Computed values

With DFT-HSE06, we obtain for Al4W in I4/m a density of states within about 0.2 eV of the Fermi level of 0.378 states/eV per atom.

With DFT-HSE06, we obtain for AgIn2Ni2 in P3m1 a volume of 17.1 Å³/atom.

With DFT (LDA), we obtain for Sc2Cu6Ge in C2/m a density of states within about 0.2 eV of the Fermi level of 0.536 states/eV per atom.

Calculations on Al2AsGaP2 in P3m1 with DFT-PBEsol yield a calculated smallest direct gap of 1.316 eV.

As measured, TiNiSn (F-43m) has a bulk modulus of 124.9 GPa. Calculations on half-Heusler TiNiSn in F-43m with DFT-PBEsol yield a bulk modulus of 138 GPa.

Calculations on Sb2O3 (diantimony trioxide) in P2_1/m with vdW-DF2 yield an electron effective mass of 1.41 m_e.

Calculations on CaZnOTe in P63mc with DFT-r2SCAN yield a volume of 21.5 Å³/atom.

Calculations on rhombohedral lanthanum aluminum oxide in R-3c with DFT-r2SCAN yield an electron effective mass of 0.71 m_e.